Experiment gives HfO2 (P21/c) a volume of 11.53 Å³/atom (diffraction). We ran GGA-PBEsol on HfO2 [Pmn2_1, No. 31] and found that its volume is 11.0 Å³/atom.

We ran rVV10 on WMoS4 [Amm2] and found that its volume is 18.8 Å³/atom.

We ran PET-OMat-S (machine-learned potential) on Cu8Ni3Co [P-3m1, No. 164] and found that its volume is 11.4 Å³/atom.

When HfTa2CN2 [Immm] is calculated with r2SCAN+SOC, the volume is 11.2 Å³/atom.

When Y2MgO4 [Cmce, No. 64] is calculated with HSE, the volume is 12.2 Å³/atom.

We ran mBEEF on Al2HgSe2 [R-3m, No. 166] and found that its volume is 30.6 Å³/atom.

When CuIrMo3Ti3 [R3, No. 146] is calculated with GGA-PBEsol, the volume is 14.8 Å³/atom.

When AlNaRbCsH6 [F-43m, No. 216] (under biaxial strain of -0.5% in the (001) plane) is calculated with SCAN, the volume is 14.8 Å³/atom.

When Al4Ga2ZnLa [P4/mmm, No. 123] is calculated with PET-MAD-S 1.6 (machine-learned potential), the volume is 19.0 Å³/atom.

Experiment gives CdS (F-43m) a volume of 24.81 Å³/atom (diffraction). When CdS [R3m, No. 160] is calculated with SCAN+rVV10, the volume is 25.0 Å³/atom.

We ran r²SCAN on ScYGe2O7 [C2, No. 5] (under biaxial strain of -2.4% in the (001) plane) and found that its volume is 12.8 Å³/atom.

When Br3F [Cmc2_1, No. 36] (under 6 GPa pressure) is calculated with r2SCAN+D3(BJ), the volume is 21.6 Å³/atom.

When In6P5Sb [P3m1, No. 156] is calculated with TPSS, the volume is 27.8 Å³/atom.

We ran PET-OMat-S (machine-learned potential) on NbZrSi2 [P2_1/m, No. 11] and found that its volume is 16.6 Å³/atom.

When NiCuBa2Ge6 [Amm2, No. 38] (under 8 GPa pressure) is calculated with GGA-PBEsol, the volume is 18.4 Å³/atom.

We ran MACE-MPA-0 (machine-learned potential) on CuZr2Ge [P4/mmm, No. 123] and found that its volume is 17.8 Å³/atom.

When Ba2Ag5LaSe5S [Cm] (-0.5% biaxial strain in the (010) plane) is calculated with GGA-PBEsol, the volume is 24.7 Å³/atom.

When Co2Si (Pnma) is measured, the volume is 10.89 Å³/atom (diffraction). We ran HSE on Co2Si [Fm-3m, No. 225] (remark: doubtful) and found that its volume is 11.8 Å³/atom.

In the lab, GaSe (P63/mmc) shows a volume of 24.13 Å³/atom (diffraction). When GaSe [Fm-3m] is calculated with HSE, the volume is 20.4 Å³/atom.

We ran LDA on Al2Sc [P6/mmm, No. 191] and found that its volume is 17.4 Å³/atom.

We ran GGA-PBEsol on Zn2Mg2SSe3 [R3m, No. 160] and found that its volume is 23.3 Å³/atom.

When ZnSrBa2S4 [Cmmm, No. 65] is calculated with r²SCAN, the volume is 29.0 Å³/atom.

When V2HfSnS8 [P2/m, No. 10] is calculated with rVV10, the volume is 20.6 Å³/atom.

As measured, GaLiRb2F6 (R-3m) has a volume of 14.17 Å³/atom (diffraction). When GaLiRb2F6 [Fm-3m, No. 225] is calculated with GGA-PBEsol, the volume is 13.6 Å³/atom.

We ran r²SCAN on Ga3BP4 [R3m, No. 160] and found that its volume is 18.1 Å³/atom.

We ran WC on SnCdO3 [R3c, No. 161] and found that its volume is 12.7 Å³/atom.

When W2InGaO8 [Imm2] (at 6 GPa) is calculated with HSE12, the volume is 10.9 Å³/atom.

When AlGa2NP2 [I-4m2, No. 119] (under biaxial strain of -1.2% in the (001) plane) is calculated with rSCAN, the volume is 17.0 Å³/atom.

When SnPtYLi [F-43m, No. 216] is calculated with vdW-DF-cx, the volume is 18.7 Å³/atom.

We ran HSE on In4Au2Pd [R-3m, No. 166] and found that its volume is 22.5 Å³/atom.

We ran LDA on PtMoHfS6 [P3m1, No. 156] and found that its volume is 18.2 Å³/atom.

When Cs3Ag2Br [P4/mmm] is calculated with SevenNet-l3i5 (machine-learned potential), the volume is 44.5 Å³/atom.